First-principles data

## orthorhombic AgAsF4 (space group Cmmm, orthorhombic), on the lattice of AgSbF4
HSE06@PBE results
computed direct band gap: 3.514 eV

## monoclinic gallium aluminum arsenide (GaAl5As6) (space group Cm, monoclinic)
GGA-PBEsol results
computed direct band gap: 1.407 eV

## YTaO4 (space group P21), -1% biaxial strain in the (010) plane
r2SCAN meta-GGA results
computed direct band gap: 3.713 eV
lab value: unstrained YTaO4 (C2/c): band gap 5.0 eV (transmittance)

## monoclinic indium gallium aluminum nitride (In3Ga2AlN6) (space group Cm, monoclinic)
HSEsol results
computed direct band gap: 1.577 eV

## orthorhombic ZrHfGe2O8 (space group Pmm2, orthorhombic), at 2 GPa
HSE06@PBE results
computed direct band gap: 2.497 eV

## SnSiO4 (space group P2), +1.6% biaxial strain in the (100) plane
PBE+D3(BJ) results
computed direct band gap: 2.111 eV

## monoclinic TiZrPbCaO6 (space group Pm, monoclinic), +1% biaxial strain in the (010) plane
optB88-vdW+U results
computed direct band gap: 3.369 eV

## alpha-cristobalite SiO2 (space group P41212)
r2SCAN meta-GGA results
computed direct band gap: 6.146 eV
lab value: SiO2 (P42/mnm): optical gap 8.75 eV (single crystal, 290 K, optical absorption threshold)

## BaCa2F6 (space group P-3m1), -0.8% biaxial strain in the (0001) plane
HSE06@PBE results
computed direct band gap: 8.961 eV

## orthorhombic tungsten molybdenum silicide (W2MoSi6) (space group C222, orthorhombic), -2.4% biaxial strain in the (100) plane
HSE06 hybrid DFT results
computed direct band gap: 1.039 eV

## PbSnO3 (space group Amm2)
GGA-PBEsol results
computed direct band gap: 1.789 eV
lab value: PbSnO3 (Fd-3m): band gap 2.8 eV (powder, UV-vis diffuse reflectance)

## orthorhombic NaIO2H2 (space group Cmcm, orthorhombic), on the lattice of NaIO2F2
vdW-DF2 results
computed direct band gap: 2.154 eV

## hexagonal Ge3Si3N8 (space group P-6, hexagonal), -3% biaxial strain in the (0001) plane
HSE06@PBE results
computed direct band gap: 5.027 eV

## rhombohedral magnesium cadmium zinc oxide (MgCd2Zn2O5) (space group R3m, rhombohedral)
r2SCAN meta-GGA results
computed direct band gap: 0.410 eV

## cubic Ga3BAs4 (space group P-43m, cubic)
r2SCAN meta-GGA results
computed direct band gap: 1.186 eV

## rock-salt LiCl (space group Fm-3m)
GGA-PBE results
computed direct band gap: 6.260 eV
lab value: band gap 9.5 eV (approximate, exciton absorption not clearly separated, optical absorption)

## rhombohedral AgAsS2 (space group R-3, rhombohedral), +2% biaxial strain in the (0001) plane
GGA-PBE results
computed direct band gap: 1.236 eV
lab value: unstrained AgAsS2 (phase not stated): smallest direct gap 2.14 eV (293 K, photoconductivity spectral maximum)

## CsKO (space group F-43m), +0.8% biaxial strain in the (111) plane
WC results
computed direct band gap: 2.580 eV

## zincite (zinc monoxide), +5.4% shear strain between [1-100] and [0001]
PBE0@PBE results
computed direct band gap: 3.111 eV
lab value: unstrained ZnO (P63mc): band gap 3.2 eV (300 K)

## tetragonal barium hafnium lead oxide (Ba2HfPbO6) (space group P4/mmm, tetragonal), +4.5% uniaxial strain along [100]
RPBE results
computed direct band gap: 0.499 eV

## In3AlN4 (space group P3m1), on the lattice of Ga3AlN4
HSE06 hybrid DFT results
computed direct band gap: 1.940 eV

## tetragonal hafnium dioxide (HfO2) (space group I4_1/amd, tetragonal), on the lattice of TiO2
GW (G0W0 from PBE) results
computed direct band gap: 6.551 eV
lab value: unstrained HfO2 (phase not stated): smallest direct gap 5.9 eV

## Ge2SnSiO8 (space group Pm), +1% biaxial strain in the (001) plane
revTPSS results
computed direct band gap: 1.800 eV

## SnGeO4 (space group Pmn21), +1% uniaxial strain along [100]
PW91 results
computed direct band gap: 0.734 eV